- Bi3Pb (space group Cm): PET-OMat-S (machine-learned potential) (remark: without LO-TO splitting) ω_max(Γ) 105 cm^-1
- ZB GaAs, [001] axis strained uniaxially by -3%: MS2 (remark: without LO-TO splitting) ω_max(Γ) 277 cm^-1; vs experiment: unstrained GaAs (F-43m): highest zone-centre phonon 268.2 cm⁻¹ (far-infrared ellipsometry)
- ordered Sn0.25Ge0.25Si0.5O2 (space group Pm): SevenNet-0 (machine-learned potential) (remark: without LO-TO splitting) ω_max(Γ) 861 cm^-1
- OsSe2 (space group Pa-3): PET-MAD-S 1.6 (machine-learned potential) E_form -0.3 eV atom⁻¹; vs experiment: formation enthalpy -28.7 kcal/mol (298 K)
- TlAlPAs (space group P3m1): GW (G₀W₀@PBE) calculated direct band gap 0.625 eV
- Li6S2HBr (space group C2), using the Li6S2HI cell parameters: DFT-PBEsol ⟨dNN⟩ 2.185 Å, average of the 10 shortest interatomic distances from the Br site 3.118 Å
- ordered ZrW0.5Mo0.5S4 (space group Pm), under biaxial strain of +3% in the (001) plane: GFN1-xTB (tight binding) (remark: doubtful: it relaxed to a cell whose proportions differ from the given one's by over 8%) average volume per atom 20 Å³/atom
- Ba3CdV2O9 (space group P-3m1), using the Ba3CdTa2O9 cell parameters: DFT-PBE electron effective mass m* 1.57 mₑ